First-principles data

Task: estimate the DFT-PBEsol result for Re$_{2}$AuCuO$_{8}$ [I$\bar{4}$].
Answer: volume 13.1 Å³/atom

Q: What does rigid-ion Morse (force field) give for CaSr$_{2}$O$_{3}$ [P$\bar{3}$m1] ((0001) in-plane biaxial strain of -1.2%)?
A: The volume is 15.6 Å³/atom.

Task: estimate the DFT-PBE result for AlGaS$_{3}$ [Pmn2$_{1}$].
Answer: volume 23.7 Å³/atom

Task: estimate the PBE+D3(BJ) result for GeO$_{2}$ [P4$_{2}$/nmc].
Answer: volume 11.8 Å³/atom
Experimentally, GeO2 (P42/mnm) has a volume of 9.20 Å³/atom (diffraction).

Q: What does MACE-MPA-0 (machine-learned potential) give for SnSiO4 [F-43m] (at 2 GPa)?
A: The volume is 22.5 Å³/atom.

Task: estimate the DFT-PBEsol result for δ′-NbN [P6$_{3}$/mmc] (uniaxially strained by +1% along [0001]).
Answer: volume 10.5 Å³/atom
Experimentally, unstrained NbN (P63/mmc) has a volume of 10.55 Å³/atom (diffraction).

Q: What does PET-OMAD-S (machine-learned potential) give for ZrSi2O6 [C222] (at 6 GPa)?
A: The volume is 16.1 Å³/atom.

Task: estimate the DFT-PBE result for rock-salt MgS [Fm-3m] (+1.5% biaxial strain in the (001) plane).
Answer: volume 18.2 Å³/atom
In the lab, unstrained MgS (Fm-3m) shows a volume of 17.61 Å³/atom (diffraction).

Task: estimate the DFT-PBE result for FeLaO$_{2}$S [P4/mmm].
Answer: volume 14.5 Å³/atom

Q: What does Stillinger-Weber (force field) give for ordered Zn$_{0.25}$Cd$_{0.25}$Hg$_{0.5}$S$_{0.5}$Te$_{0.5}$ [P3m1]?
A: The volume is 27.8 Å³/atom.

Task: estimate the PET-OMat-S (machine-learned potential) result for ordered GaAs$_{0.25}$Sb$_{0.75}$ [P$\bar{4}$3m].
Answer: volume 28.4 Å³/atom

Task: estimate the CHGNet 0.3.0 (machine-learned potential) result for AuCa$_{2}$As [Fm$\bar{3}$m] ((110) in-plane biaxial strain of -1.5%).
Answer: volume 24.0 Å³/atom

Q: What does MACE-MPA-0 (machine-learned potential) give for In$_{2}$Ba$_{2}$O$_{5}$ [Pmm2]?
A: The volume is 17.5 Å³/atom.
Measurements on In2Ba2O5 (Ima2) find a volume of 16.97 Å³/atom (diffraction).

Task: estimate the MACE-MPA-0 (machine-learned potential) result for Pb$_{2}$MgSe$_{2}$Te [Imm2] ((010) in-plane biaxial strain of +1.5%).
Answer: volume 29.8 Å³/atom

Task: estimate the DFT-PBE result for AlGa$_{2}$Sb$_{3}$ [Imm2] (3 GPa).
Answer: volume 28.4 Å³/atom

Q: What does DFT-PBE give for PdNiB [Pmn21]?
A: The volume is 11.4 Å³/atom.